Simulation summary

* Cu3SbS4 (P-43m), +1.2% uniaxial strain along [111]: optB88-vdW volume 20.4 Å³ per atom [measured: unstrained Cu3SbS4 (I-42m): volume 19.55 Å³/atom (diffraction)]
* RaSrSTe (R3m), +1% [0001] uniaxial strain: r2SCAN+rVV10 volume 36.3 Å³ per atom